Simulation summary

Within r²SCAN-L, PtTe2 [P-3m1] (+1% uniaxial strain along [11-20]) is found to have a volume of 26.5 Å³/atom. In experiments on unstrained PtTe2 (P-3m1), the volume is 24.43 Å³/atom (diffraction). Mo2Ta [No. 227] was studied in DFT-LDA, where its volume equals 16.4 Å³/atom. AlGa2Tl2As5 [No. 119] was studied in r²SCAN+SOC, where its volume equals 25.5 Å³/atom. Within MACE-MPA-0 (machine-learned potential), NiFe2W [No. 123] (pressurized to 2.5 GPa) is found to have a volume of 11.7 Å³/atom. Within r2SCAN meta-GGA, AlZnAsS [No. 160] is found to have a volume of 21.3 Å³/atom. Ba2SrCaCu [P4/mmm] was studied in DFT (PBEsol), where its volume equals 45.1 Å³/atom. NS2O [P-1] (at 6 GPa) was studied in HSE06+D3(BJ), where its volume equals 14.4 Å³/atom. ScAsO4 [Cmmm] was studied in WC, where its volume equals 10.6 Å³/atom. Within PET-MAD-S 1.6 (machine-learned potential), Rb3KGe2As4 [No. 8] is found to have a volume of 33.2 Å³/atom. Ni4Sr3BaSi4 [No. 107] ((100) plane strained biaxially by +0.75%) was studied in PET-OMAD-S (machine-learned potential), where its volume equals 24.4 Å³/atom. Within r²SCAN+rVV10, Zn2AgZr3 [No. 123] ((001) plane strained biaxially by +1.6%) is found to have a volume of 18.9 Å³/atom. Be2KCsBr6 [No. 8] was studied in LAK, where its volume equals 31.5 Å³/atom. Within DFT (PBEsol), SnZnCo2 [No. 225] is found to have a volume of 12.9 Å³/atom. Within MACE-MPA-0 (machine-learned potential), strontium carbonate [No. 160] (under uniaxial strain of -1% in the [1-100] direction) is found to have a volume of 13.6 Å³/atom. Experiment gives unstrained SrCO3 (Pnma) a volume of 12.95 Å³/atom (diffraction). In2PBi [No. 122] was studied in DFT (PBEsol), where its volume equals 30.9 Å³/atom. alpha-tin [No. 227] was studied in r2SCAN meta-GGA, where its volume equals 35.4 Å³/atom. As measured, it has a volume of 34.19 Å³/atom (diffraction). Within HSE06 hybrid DFT, TaNbPd2 [P4/mmm] is found to have a volume of 16.0 Å³/atom. Within DFT (PBEsol), Al4MoNbTi2 [No. 47] is found to have a volume of 15.6 Å³/atom. AuPdRhZr [No. 47] was studied in r²SCAN+SOC, where its volume equals 16.2 Å³/atom. Within r²SCAN+D3(BJ), WC-type niobium nitride (under uniaxial strain of -3% in the [11-20] direction) is found to have a volume of 10.6 Å³/atom. Experimentally, unstrained NbN (P-6m2) has a volume of 10.44 Å³/atom (diffraction). SnGaTi4 [No. 187] was studied in r²SCAN+SOC, where its volume equals 17.1 Å³/atom. MgCdTe2 [P-4m2] was studied in r²SCANh, where its volume equals 34.3 Å³/atom. Within TM, potassium tellurate [No. 139] is found to have a volume of 14.9 Å³/atom. Experiment gives K2TeO4 (Pnma) a volume of 18.52 Å³/atom (diffraction). Pb4SnSeTe4 [No. 12] (under uniaxial strain of +1% in the [001] direction) was studied in DFT (PBEsol), where its volume equals 32.0 Å³/atom. Within PBEsol+U, GaScZnSe3Te [No. 1] is found to have a volume of 26.9 Å³/atom. ordered AlP0.2Sb0.8 [No. 160] (pressurized to 4.5 GPa) was studied in LAK, where its volume equals 26.7 Å³/atom. Mo3NbTaAg [No. 35] was studied in HSE06 hybrid DFT, where its volume equals 16.5 Å³/atom. SnAl2Fe3 [No. 164] was studied in DFT (PBEsol), where its volume equals 12.5 Å³/atom. Within DFT (PBEsol), InAlPAs [Pmm2] (+0.75% uniaxial strain along [001]) is found to have a volume of 24.1 Å³/atom. SnPbSe2 [No. 59] was studied in PET-OMat-S (machine-learned potential), where its volume equals 28.9 Å³/atom. Rb2Mg2AsBi [No. 99] was studied in PET-OMat-S (machine-learned potential), where its volume equals 33.3 Å³/atom. Within PET-MAD-S 1.6 (machine-learned potential), SnPtZn [No. 216] is found to have a volume of 19.6 Å³/atom.